Zn3CdS3Se (space group R3m, #160) by mBJ → calculated lowest direct band-gap energy E_dir 2.993 eV
MgZnO2 (space group I41/amd), at 5 GPa by GLLB-SC → calculated lowest direct band-gap energy E_dir 5.107 eV; vs observed: MgZnO2 (alloy, P63mc): band gap 4.5 eV (film)
Hg4Cd2Se3S3 (space group P1, #1) by r2SCAN → calculated lowest direct band-gap energy E_dir 0.171 eV
Sc2S2Te (space group Immm, #71), (100) biaxial strain, ε∥ = +4.5%, ε⊥ = 0 by evGW0@PBEsol → calculated lowest direct band-gap energy E_dir 2.847 eV